PET-OMAD-S (machine-learned potential) predicts that TaVN₂ (#25) (-2% axial strain in the [100] direction) has a volume per atom of 9 Å³/atom.
DFT-PBE gives RbLi₆BiO₆ (#166) (in the KLi₆BiO₆ lattice) a total (electronic + ionic) dielectric constant of 9.
DFT-PBEsol gives GaAlN₂ (#156) (+4.5% biaxial strain parallel to (0001), zero out-of-plane strain) (remark: doubtful) a strain energy of 61.02 meV atom⁻¹.
PET-OMat-S (machine-learned potential) gives BiBr₃ (#176) (remark: doubtful: it relaxed to a cell whose proportions differ from the given one's by over 8%) a volume per atom of 44 Å³/atom. As measured, BiBr3 (C2/m) has a volume of 36.37 Å³/atom (diffraction).
rev-vdW-DF2 gives Ge2SSe (Pmn21) (-1.6% biaxial strain in the (010) plane) a longest S–X distance (X = first-shell neighbor) of 2.478 angstrom and a (010) out-of-plane strain of 0.585 %.
DFT-HSE06 gives MgZnSiGeO₆ (#146) (-3% equibiaxial strain in (0001)) a calculated energy gap of 5.7 eV.
HSE06@PBE gives In₂GaAl₃N₆ (#8) a calculated energy gap of 2.6 eV.
DFT-PBE gives TaNb₂Bi₃ (#8) a bulk modulus of 111 GPa.
LAK gives TiWGe2Si2 (C2) a calculated energy gap of 0.0 eV.
PBE+U predicts that Gd₅AgS₈ (#82) has a net spin moment of 0.5 μ_B/atom.
DFT-PBEsol predicts that bcc Fe (Im-3m) has a volume per atom of 11 Å³/atom. Experiment gives it a volume of 11.64 Å³/atom (10 K, diffraction).
rev-vdW-DF2 predicts that NbSSe (P-3m1) has a volume per atom of 20 Å³/atom.
DFT-PBE gives α-Ti an electronic density of states near the Fermi level (within about 0.2 eV) of 1.043 states/eV per atom and an average Fermi velocity of 2.793 10⁵ m/s.
SevenNet-l3i5 (machine-learned potential) predicts that InAlO3 (R3) has a ΔEf of -2.2 eV atom⁻¹.
DFT-r2SCAN gives TiNb₂TaC₄ (#10) a minimum distance from Ti to its nearest neighbors of 2.199 angstrom and a longest Ti–X distance (X = first-shell neighbor) of 2.201 angstrom.
SCAN predicts that an atomically thin sheet of Hf₂ZrSnSe₈ has a calculated energy gap of 0.0 eV.
DFT-PBE gives ZrFe₆Sn₆ (#191) a calculated Eg sampled on the k-grid (possibly larger than the full-zone gap, set to 0 when less than 0.1 eV) of 0.00 eV.
DFT (LDA) predicts that rock-salt NaBr (#225) has a volume per atom of 24 Å³/atom. In experiments on it, the volume is 26.64 Å³/atom (diffraction).
PET-MAD-S 1.6 (machine-learned potential) gives TiWO₅ (#9) (+2.4% equibiaxial strain in (100)) a volume per atom of 12 Å³/atom.
DFT-PBEsol gives SiO2 (C2/c) (-0.75% uniaxial strain along [100]) a volume per atom of 15 Å³/atom. In experiments on unstrained SiO2 (P3121), the volume is 12.58 Å³/atom (diffraction).
HSEsol gives WMo₃S₈ (#187) a calculated energy gap of 1.3 eV.
DFT-PBEsol predicts that MnFe₂Ni₅ (#21) (+3% biaxial strain parallel to (001), zero out-of-plane strain) has a calculated energy gap of 0.0 eV.
LAK predicts that IrNiSi₂ (#31) (remark: doubtful: it includes the strain energy of another functional's geometry) has a ΔEf of -0.6 eV atom⁻¹.
DFT-PBEsol predicts that L12 MnPd₃ has a bulk modulus of 184 GPa.
MACE-MPA-0 (machine-learned potential) gives In₅AlP₆ (#115) a Voigt–Reuss–Hill shear modulus of 30.92 GPa, a Young's modulus (Voigt–Reuss–Hill average) of 81.23 GPa, an elastic modulus C11 of 122.7 GPa, an elastic modulus C12 of 34.20 GPa, an elastic modulus C13 of 60.08 GPa and an elastic modulus C33 of 98.93 GPa.
MACE-MPA-0 (machine-learned potential) gives MnFe₂Co (#187) (remark: without LO-TO splitting) a top zone-centre optical mode of 214 cm^-1.
DFT-PBE predicts that CaZrIn₃Sn₃ (#99) has a volume per atom of 25 Å³/atom.
DFT-PBE gives Ga3P2Sb (I-4m2) a volume per atom of 24 Å³/atom.
DFT-PBE predicts that Sr2HfMnO6 (P4/mmm) (-2% uniaxial strain along [001]) (remark: not the ground state) has a mean transverse strain ε_trans of 0.422 %.
DFT-PBE gives O3-NaScO₂ a me* of 1.22 mₑ.
DFT-r2SCAN predicts that Al₅PAs₂Sb₂ (#8) has a calculated min. direct gap of 1.446 eV.
DFT-PBEsol predicts that BiSbSe₃ (#5) has a hole eff. mass (directional harmonic avg.) of 0.477 mₑ.